Benchmark for Ti8Se3 (C2/m)

Volume
- calculated, r2SCAN: 16.58 Å³/atom
- lab: 16.65 Å³/atom (diffraction)